How well do first-principles methods describe Ca2ThSi8O20 (I422)?

Volume: calculated: r2SCAN 13.56 Å³/atom | experiment: 13.45 Å³/atom (diffraction)
Density: calculated: r2SCAN 3.38 g/cm³ | experiment: 3.36 g/cm³ (ekanite, single crystal, calculated from X-ray cell)